{"formula": "InBNP", "sg": "R3m", "xc": "LDA", "remark": "doubtful: it includes the strain energy of another functional's geometry", "E_form [eV/atom]": -0.3}
{"formula": "HfTi₃VN₅", "sg": "Cm", "case": "(100) in-plane biaxial strain of -1%", "xc": "GFN1-xTB (tight binding)", "atomic volume [Å³ per atom]": 9}
{"formula": "Mn₃Pt", "sg": "P4̄m2", "xc": "PBEsol", "magnetization M [μB per atom]": 0.0}
{"formula": "C15 ThRu₂", "case": "(001) in-plane biaxial strain of +2%", "xc": "PBEsol", "lowest ω_opt(Γ) (< 0 if imaginary) [cm-1]": 23.98}
{"formula": "LaSO", "sg": "Cmce", "case": "-0.75% uniaxial strain along [100]", "xc": "PBE", "remark": "doubtful", "directional harmonic mean hole mass ⟨1/m_h*⟩⁻¹ [m_0]": 0.935}
{"formula": "fluorite-type TiH₂", "xc": "PBE", "DOS near E_F (about ±0.2 eV) [states/eV per atom]": 0.585, "⟨v_F⟩ [10⁵ m/s]": 1.892}
{"formula": "CaFeSi", "sg": "P63/mmc", "xc": "PBE", "cell parameter a [Å]": 3.973, "unit-cell parameter c [Å]": 25.64}
{"formula": "ordered PbHf₀.₅Zr₀.₅O₃", "sg": "P4/mmm", "xc": "MACE-MPA-0 (machine-learned potential)", "lowest ω_opt(Γ) (< 0 if imaginary) [cm-1]": -149.0}
{"formula": "ordered ZnS₀.₆Se₀.₂Te₀.₂", "sg": "Imm2", "xc": "SCAN", "remark": "doubtful: it includes the strain energy of another functional's geometry", "E_form [eV/atom]": -0.8}
{"formula": "PbReO3", "sg": "P63mc", "xc": "PBEsol", "DOS near E_F (about ±0.2 eV) [states/eV per atom]": 0.423}
{"formula": "InTe", "sg": "R3m", "xc": "r2SCAN", "computed bandgap energy [eV]": 0.5, "expt.": "InTe (I4/mcm): band gap = 0.22 eV (polycrystal, optical absorption)"}
{"formula": "FePO₃", "sg": "R3m", "case": "(0001) in-plane biaxial strain of -1%", "xc": "PBEsol", "atomic volume [Å³ per atom]": 12}